First-principles data

Zr₂Rh₅Si [Pbam, no. 55] by r²SCAN → Bader partial charge averaged over Zr sites 1.75 e, Bader partial charge averaged over Rh sites -0.78 e, Bader partial charge averaged over Si sites 0.43 e
BaCaLa₂In₄ [R-3m, no. 166] by r²SCAN → B0 39 GPa
KMnAuS₂ [Cmme, no. 67] by r²SCAN+rVV10 → valence-band separation Ev1 − Ev2 within the VBM spin channel 0.70 eV
BaGa2O4 [Cc] by r²SCAN → elastic modulus c46 -4.8 GPa
La₄Bi₂N₂Se [C2/m, no. 12] by r²SCAN+rVV10 → interband ε2 at 3 eV 11, interband ε2 at 5 eV 8.0
LiNiP₄O₁₂ [Cc, no. 9] by r²SCAN+U → volume 12 A^3/atom
RbNa2Np2O7 [I4/mmm] by r²SCAN → magnetic moment per atom 0.1 μB/atom
cubic Ag2O [Pn-3m] by r²SCAN → volume 18 A^3/atom [measured: volume = 17.50 Å³/atom (diffraction)]
La₂Mo₂O₇ [I4₁/a, no. 88] by r²SCAN+U → spontaneous magnetization 0.31 T
La3RuGa3Ge2 [P-62m] by r²SCAN → electron occupation of the 5d subshell per lanthanum atom 2.1, DOS-weighted average of E − EF over occupied La 5d states -2.45 eV, electron occupation of the 4f subshell per lanthanum atom 0.2, DOS-weighted average of E − EF over occupied La 4f states -1.64 eV, electron occupation of the 4d subshell per ruthenium atom 7.3, DOS-weighted average of E − EF over occupied Ru 4d states -1.93 eV
BaCaVF₇ [P2₁/c, no. 14] by r²SCAN+U → V atomic magnetic moment μ(V) 1.51 μB
Sr2Ni2Ag [Immm] by r²SCAN (remark: metallic, and in good metals electrons carry most of the heat) → K/G 2.53, longitudinal elastic wave velocity (vl) 3.73 km s⁻¹, transverse speed of sound 1.90 km s⁻¹, mean sound velocity vm 2.13 km s⁻¹, Debye temperature θD 226 K, κph,min 0.53 W/mK
YMgCuP2 [P3m1] by r²SCAN → K/G 1.53, longitudinal elastic wave velocity (vl) 5.84 km s⁻¹, transverse speed of sound 3.45 km s⁻¹, mean sound velocity vm 3.83 km s⁻¹, Debye temperature θD 427 K, κph,min 1.0 W/mK
ZnMnGe₂O₆ [C2/c, no. 15] by r²SCAN+U → abs(CQ) for Mn 24.9 MHz, highest NQR transition frequency for Mn 7.15 MHz, principal component of the electric field gradient at the germanium site -5.74 ×10²¹ V/m², Ge quadrupolar asymmetry parameter ηQ 0.15, abs(CQ) for Ge 27.2 MHz, highest NQR transition frequency for Ge 4.53 MHz
Sr₃Pd₂Sb₄ [C2/m, no. 12] by r²SCAN+rVV10 → electron occupation of the 4d subshell per palladium atom 9.5, DOS-weighted average of E − EF over occupied Pd 4d states -3.12 eV, electron occupation of the 5s subshell per antimony atom 1.7, DOS-weighted average of E − EF over occupied Sb 5s states -9.55 eV, electron occupation of the 5p subshell per antimony atom 4.0, DOS-weighted average of E − EF over occupied Sb 5p states -2.88 eV
CsAsSe₂ [Pbca, no. 61] by r²SCAN+rVV10 → ΔEf -0.8 eV atom⁻¹
Rh6Ga5Si [Immm] by r²SCAN → interband ε2 at 0.5 eV 27, interband ε2 at 0.75 eV 17, interband ε2 at 1 eV 15, interband ε2 at 1.25 eV 16, interband ε2 at 1.5 eV 14, interband ε2 at 2 eV 14
Ba₃GaS₄Cl [Pnma, no. 62] by r²SCAN+rVV10 → K/G 2.05, longitudinal elastic wave velocity (vl) 4.16 km s⁻¹, transverse speed of sound 2.26 km s⁻¹, mean sound velocity vm 2.52 km s⁻¹, Debye temperature θD 249 K, κph,min 0.53 W/mK
MgNi₂Ge [Cmcm, no. 63] by r²SCAN → abs(CQ) for Ni 5.21 MHz, highest NQR transition frequency for Ni 2.69 MHz, principal component of the electric field gradient at the germanium site -7.20 ×10²¹ V/m², Ge quadrupolar asymmetry parameter ηQ 0.71, abs(CQ) for Ge 34.1 MHz, highest NQR transition frequency for Ge 5.45 MHz
BaBi₃ [Cmcm, no. 63] by r²SCAN+rVV10 → distance between nearest bismuth atoms 2.99 Å, distance between the nearest barium and bismuth atoms 3.55 Å
CeOSe [P4/nmm, no. 129] by r²SCAN → conduction-band effective mass 12.00 m0
Au₄Zn₂In [Cmcm, no. 63] by r²SCAN → interband ε2 at 3 eV 5.7, interband ε2 at 5 eV 3.9
BaCu2MnCl8 [C2/m] by r²SCAN+U+rVV10 → ΔEf -1.4 eV atom⁻¹
C₉H₂₁AuBr₅P [Cc, no. 9] by r²SCAN+rVV10 → ΔEf -0.2 eV atom⁻¹
Mn₂₂GaC₆ [P-1, no. 2] by r²SCAN → ΔEf 0.0 eV atom⁻¹
TbS₂ [P2₁/c, no. 14] by r²SCAN → K/G 1.78, longitudinal elastic wave velocity (vl) 5.01 km s⁻¹, transverse speed of sound 2.84 km s⁻¹, mean sound velocity vm 3.15 km s⁻¹, Debye temperature θD 344 K, κph,min 0.80 W/mK
LaCuSnS₃ [Pnma, no. 62] by r²SCAN + spin-orbit coupling → r²SCAN bandgap including SOC 1.06 eV
Co₅CuGa₆ [P2/m, no. 10] by r²SCAN → theoretical VBM–CBM gap 0.0 eV
BaLaAu [Cmcm, no. 63] by r²SCAN → principal component of the electric field gradient at the barium site -2.42 ×10²¹ V/m², Ba quadrupolar asymmetry parameter ηQ 0.55, abs(CQ) for Ba 13.8 MHz, highest NQR transition frequency for Ba 7.23 MHz, principal component of the electric field gradient at the lanthanum site 11.8 ×10²¹ V/m², La quadrupolar asymmetry parameter ηQ 0.33
Sr₄CaMg [P4/mmm, no. 123] by r²SCAN → principal component of the electric field gradient at the calcium site 0.21 ×10²¹ V/m², Ca quadrupolar asymmetry parameter ηQ 0.00, abs(CQ) for Ca 0.210 MHz, highest NQR transition frequency for Ca 0.045 MHz, principal component of the electric field gradient at the magnesium site 0.18 ×10²¹ V/m², Mg quadrupolar asymmetry parameter ηQ 0.00
SrAgSn₂ [Cmcm, no. 63] by r²SCAN → N(EF) with SOC 0.39 per eV per atom
Sr2MgAg2 [C2/c] by r²SCAN → L* 89, a* value 1, color parameter b* 2, C* 2